Calculated properties

At the DFT (LDA) level, the (101) face of CaRuP (P4/nmm) (t_film = 10.4 Å) shows a density of electronic states g(E) within roughly 0.2 eV on either side of the Fermi level of 0.711 states/eV per atom.

According to DFT (LDA), the (010) surface of Bi3InS6 (P21/m) (8.0 Å film) (remark: doubtful: it includes the strain energy of another functional's geometry) has a γ_surf of 0.56 J/m².

At the PET-OMAD-S (machine-learned potential) level, Nb3WMo2 (Imma) shows a VRH shear modulus G of 58.76 GPa, an E_Hill of 161.0 GPa, a ν_H of 0.370, a polycrystalline P-wave velocity of 5.076 km s⁻¹, a polycrystalline transverse sound velocity of 2.305 km s⁻¹ and a Θ_D (elastic) of 304.7 K.

At the DFT-r2SCAN level, Mo substituting for Nb in Nb2WCo9 (P4/mmm) (1 in 8) shows an a of 3.585 angstrom, a cell parameter along the c axis of 10.74 angstrom, a ⟨d⟩ from the doped site to its 12 NNs of 2.515 angstrom and an atomic volume change ΔΩ/Ω_0 of -0.351 %.

Experiment gives La2Ni3 (Cmce) a volume of 19.68 Å³/atom (diffraction). At the PET-OMat-S (machine-learned potential) level, La2Ni3 (Cmce) shows a volume of 19.2 Å³/atom.

According to DFT-HSE06, the (101) surface of Hf3Mn2Ir (P4/mmm) (12.0 Å film) has a density of electronic states g(E) within roughly 0.2 eV on either side of the Fermi level of 0.228 states/eV per atom, a spin polarisation in the vicinity of the Fermi level of 22.28 % and a maximum site-projected spin moment of 4.453 μB.

At the DFT-r2SCAN level, the (101) face of tetragonal U3Si (t_film = 4.8 Å) shows a vacuum work function of 3.59 eV.

According to MACE-MPA-0 (machine-learned potential), Hf2RuRh (Fm-3m) has a ΔE_f of -0.83 eV per atom.

At the DFT-PBEsol level, a neutral Fe antisite on the Au site (Fe_Au) in FeRh4AuGa2 (P4/mmm) (supercell of 32 atoms) shows a density of electronic states g(E) within roughly 0.4 eV on either side of the Fermi level of 0.709 states/eV per atom, a spin polarisation in the vicinity of the Fermi level of -5.17 %, a total magnetization of the cell of 21.45 μB and a maximum site-projected spin moment of 3.224 μB.

According to optB88-vdW, Na replacing Ca (Na_Ca) in Ca2MoO5 (C2) (substitution level 1/8) has a total magnetization of the cell of 1 μB and a maximum site-projected spin moment of 0.548 μB.

Experimentally, Ti (P63/mmc) has a mean surface energy of 1.7 J/m². According to MEAM (force field), the (10-11) face of hexagonal close-packed Ti (t_film = 6.6 Å) has a γ_surf of 2.35 J/m².

At the BEEF-vdW level, La2Cd3Ga2 (C2/m) shows a density of electronic states g(E) within roughly 0.4 eV on either side of the Fermi level of 0.663 states/eV per atom.

According to r2SCAN+rVV10, MgCuAs (P63mc) (remark: doubtful: the gap is so narrow that the bands may be crossed or inverted) has a calculated E_g^dir of 0.128 eV.

According to EV93, Fe3Ni3Pt (I4mm) has a magnetic moment of 1.50 Bohr magnetons per atom.

At the r2SCAN+D3(BJ) level, WSSe (Pnnm) shows a m_h* (harmonic average over directions) of 0.741 m₀.

At the DFT-r2SCAN level, Cs4Au2HCl (P2/m) shows an a of 8.558 angstrom, a cell length b of 4.937 angstrom and a cell parameter along the c axis of 8.691 angstrom.

At the DFT-r2SCAN level, Au replacing Ni (Au_Ni) (next to 4 Fe, 4 Ni and 4 Pt) in MnFe2Pt2Ni5 (P4/mmm) (with 10% gold) shows a density of electronic states g(E) within roughly 0.4 eV on either side of the Fermi level of 0.869 states/eV per atom, a spin polarisation in the vicinity of the Fermi level of -53.39 %, a total magnetization of the cell of 27.36 μB and a maximum site-projected spin moment of 3.778 μB.

According to optB88-vdW, ScNb2B4 (Immm) (remark: doubtful: it includes the strain energy of another functional's geometry) has a ΔE_f of -0.80 eV per atom.

At the DFT-PBEsol level, the neutral O vacancy (V_O) (site 1 of 6) in BaLaMnNbO6 (P1) (supercell of 30 atoms) (remark: not the ground state) shows a total magnetization of the cell of 13 μB and a maximum site-projected spin moment of 4.023 μB.

According to DFT-r2SCAN, As replacing Te (As_Te) in a sheet of MoSeTe (substitution level 1/12) has an a of 3.418 angstrom, a cell length b of 5.917 angstrom, a distance between the outermost atomic planes of 3.769 angstrom, a ⟨d⟩ from the doped site to its 3 NNs of 2.562 angstrom and a relative change in area per atom of -0.729 %.

According to vdW-DF, GaIn3SbP2As (Cm) (remark: doubtful: it includes the strain energy of another functional's geometry) has an alloy formation enthalpy from the Pm parent compounds GaIn3P3As and GaIn3Sb3As of 29.02 meV atom⁻¹.

According to optB88-vdW, Sb substituting for S in beta-HgS (F-43m) (1 in 16) (remark: doubtful: it includes the strain energy of another functional's geometry) has a substitution energy of 1.58 eV.

At the r2SCAN+SOC level, the (100) face of Ta2Mo (C2/m) (t_film = 16.0 Å) (remark: doubtful: it includes the strain energy of another functional's geometry) shows a γ_surf of 3.21 J/m².

According to DFT-HSE06, Zn2C2P3N (Cc) has a ΔE_f of 0.35 eV per atom.

According to r2SCAN+SOC, Cu replacing Au (Cu_Au) in Sc3NiAu2 (P4/mmm) (substitution level 1/8) has a density of electronic states g(E) within roughly 0.4 eV on either side of the Fermi level of 0.674 states/eV per atom.

According to mBEEF, Zn replacing Al (Zn_Al) in Ni2AlO4 (I41/amd) (substitution level 1/4) (remark: doubtful: it includes the strain energy of another functional's geometry) has a substitution energy of 4.39 eV.

At the DFT-HSE06 level, the (110) face of Ti4TaRu3Al2 (P4mm) (t_film = 6.4 Å) (remark: doubtful: it includes the strain energy of another functional's geometry) shows a γ_surf of 2.17 J/m².

At the DFT-PBEsol level, a neutral Y self-interstitial (Y_i) in Y5Rh2Pt (Fmmm) (32-site supercell, all Δμ = 0 relative to the elemental phases) (remark: doubtful: a reported test of magnetic order or of stability may not show what is said of it) shows an E_f of 2.53 eV.

According to DFT-r2SCAN, SrCaInN (Cmcm) has an a of 3.649 angstrom, a cell length b of 21.55 angstrom, a cell parameter along the c axis of 4.966 angstrom, a ρ of 4.364 g/cm³, an average nearest-neighbour interatomic distance of 2.567 angstrom and a smallest interatomic separation of 2.415 angstrom.

At the DFT (LDA) level, Ge replacing In (Ge_In) (site 1 of 2) in In3GaAl2Sb6 (P2) (substitution level 1/6) shows a calculated ε(lowest unoccupied) − ε(highest occupied) of 0.000 eV.

According to WC, Pt replacing Rh (Pt_Rh) in Ba2RuRhGe2 (P-4m2) (substitution level 1/4) (remark: doubtful: it includes the strain energy of another functional's geometry) has a substitution energy of -0.11 eV.

According to PET-MAD-S 1.6 (machine-learned potential), CsAsF4 (C2) has a ΔE_f of -2.58 eV per atom.